DFT results

Mn3CrS6 [R-3] was studied in r2SCAN meta-GGA, where its magnetic moment equals 1.50 μB/atom.
Within r²SCAN+rVV10, orthorhombic NH₄PbBr₃ [Pnma] is found to have a volume of 19.0 Å³/atom.
Within r²SCAN+rVV10, ThW2Si2C [P4/mmm] is found to have a volume of 15.9 Å³/atom.
Within r2SCAN meta-GGA, Ba5Sn3 [I4/mcm] is found to have a volume of 44.2 Å³/atom. In experiments on it, the volume is 42.66 Å³/atom (diffraction).
Within r2SCAN meta-GGA, Co at an interstitial site (Coᵢ) in beta-Al₂SrO₄ [P6₃] is found to have a binding energy of one added Co atom of -4.14 eV, a volume that one added Co atom takes up of 2.2 Å³ and a change of the cell's net moment with one Co atom added of 1 μB.
hexagonal Mo₁₅Rb₃Se₁₇ [P6₃/m] was studied in r2SCAN meta-GGA, where its volume equals 24.2 Å³/atom. In the lab, it shows a volume of 23.38 Å³/atom (diffraction).
Within HSE06 hybrid DFT, CuZn2GaS4 [I-4] is found to have a computed band gap of 2.46 eV.
Within r²SCANh, HoLu7Ta8O32 [C2] is found to have a formation energy of -3.56 eV/atom.
Within HSE06 hybrid DFT, Ag2PbSe2S [Cmc21] (remark: without spin-orbit coupling) is found to have a computed band gap of 0.08 eV.
tetragonal Pt₂CoFe (1 1 0) [P4/mmm] was studied in r2SCAN meta-GGA, where its surface energy equals 2.36 J/m2.
triclinic Ta₈FeLi₇O₂₄ [P1] was studied in HSE06 hybrid DFT, where its computed band gap equals 1.03 eV.
Within r2SCAN meta-GGA, a neutral missing N atom (v_N) in cubic Hf₃ErN₄ [Pm-3m] (remark: 4f moments left out) is found to have a change of the net moment by a vacancy of 0.00 μB.
Within the study of doping limits (r²SCAN, against HSE06's band edges), orthorhombic Sm₃SbO₇ [Cmcm] is found to have a n-type doping limit below the conduction-band bottom of 0.90 eV and a p-type doping limit above the valence-band top of 0.98 eV.
Within DD-r²SCANH, ScHO [R-3m] is found to have a computed band gap of 3.81 eV.
HoTiTaO6 [P21/c] was studied in HSE06 hybrid DFT (remark: 4f levels left out), where its computed least direct gap equals 5.17 eV and its computed band gap with spin-orbit coupling equals 5.16 eV.
B2 AgSc was studied in DFT (PBEsol), where its magnetic moment equals 0.00 μB/atom.